Calculations on 2H-gallium(II) sulfide (uniaxial strain ε = +0.75% along [1-100]) with PBE+D3(BJ) yield an εs of 8.9. As measured, unstrained GaS (P63/mmc) has a static permittivity of 8.63 (average over crystal directions).
Calculations on AlAs3Ga2 (space group P3m1, trigonal) with DFT-LDA (remark: doubtful) yield an εs of 14.6.
Calculations on wurtzite boron phosphide (ε_biax = -1% in the (0001) plane) with DFT (PBE) yield an εs of 9.2. Experiment gives unstrained BP (F-43m) a static permittivity of 11.
Calculations on ordered AlP0.5As0.5 (space group R3m, rhombohedral) with DFT (PBEsol) yield an εs of 11.0.